* Ca4In2Mn2O11 [#123]: PBE (remark: not the ground state) formation energy per atom -1.99 eV per atom
* GeSnO2 [#99]: LDA (remark: doubtful: it includes the strain energy of another functional's geometry) formation energy per atom -1.41 eV per atom
* CeNi2Si2 [#139]: PW91 calculated E_gap 0.00 eV [lab value: band gap 0 eV (a metal, no gap)]
* PbZnSnSe4 [#82], uniaxial [001] strain of +2%: PET-OMAD-S (machine-learned potential) volume 30.4 Å³/atom
* AuHO [#39], biaxial ε∥ = -2.4%, (100) plane: CHGNet 0.3.0+D3(BJ) (machine-learned potential) energy difference ΔE with respect to the unstrained lattice 4.036 meV atom⁻¹, mean biaxial stress (tension positive) -2.334 GPa
* AlNb2Mo3Co7 [#160]: SevenNet-l3i5 (machine-learned potential) formation energy per atom -0.18 eV per atom
* zinc-blende ZnS [F-43m], -1% uniaxial strain along [110]: PET-MAD-S 1.6 (machine-learned potential) energy difference ΔE with respect to the unstrained lattice 0.565 meV atom⁻¹, uniaxial stress (+ tensile, − compressive) -0.942 GPa
* zinc silicate-II, strained +2.25% in shear between [110] and [001]: rigid-ion Morse (force field) energy difference ΔE with respect to the unstrained lattice 1.315 meV atom⁻¹, shear stress τ 1.654 GPa
* ZrSn3S8, sheet, +1.5% uniaxial strain in its plane, at right angles to a shortest lattice vector, other dimensions held: r²SCAN VBM depth below vacuum 6.96 eV
* alpha-cristobalite silica: PBEsol lowest zone-centre optic mode frequency (negative when imaginary) 45.22 cm⁻¹, average high-frequency dielectric constant 2.254, direction-averaged n(0) 1.501, birefringence Δn (ne − no) -0.004 [lab value: electronic permittivity 2.21 (in the basal plane), refractive index 1.487 (low-cristobalite, at 589 nm, 298 K, synthetic, mean index, white light, immersion), size of the birefringence 0.003 (α-cristobalite, single crystal, average value for the natural mineral)]
* CuAu2TeS3I [#8]: PBE formation energy per atom 0.00 eV per atom
* Ge3As4 [P63/m]: r²SCAN (remark: doubtful) density of states within about 0.4 eV of the Fermi energy 0.224 states/eV per atom
* MnFeNi6 [P4/mmm], +1.2% biaxial strain in the (110) plane: PBE density of states within about 0.2 eV of the Fermi energy 0.718 states/eV per atom, near-EF spin polarization -42.18 %, maximum local spin moment 3.315 Bohr magnetons, energy difference ΔE with respect to the unstrained lattice 3.451 meV atom⁻¹, mean biaxial stress (tension positive) 4.537 GPa
* BaSrZr2O6 [#38], biaxial ε∥ = -1.5%, (001) plane: rigid-ion Morse (force field) (remark: doubtful) volume 14.3 Å³/atom
* Ag3PS4 (silver thiophosphate) [#31], biaxial ε∥ = +3.6%, (001) plane: HSE06@PBE calculated E_gap 2.05 eV [lab value: unstrained Ag3PS4 (Pmn21): band gap 2.43 eV (powder, diffuse reflectance)]
* BaBSiH [#156]: PBEsol lowest zone-centre optic mode frequency (negative when imaginary) 174.3 cm⁻¹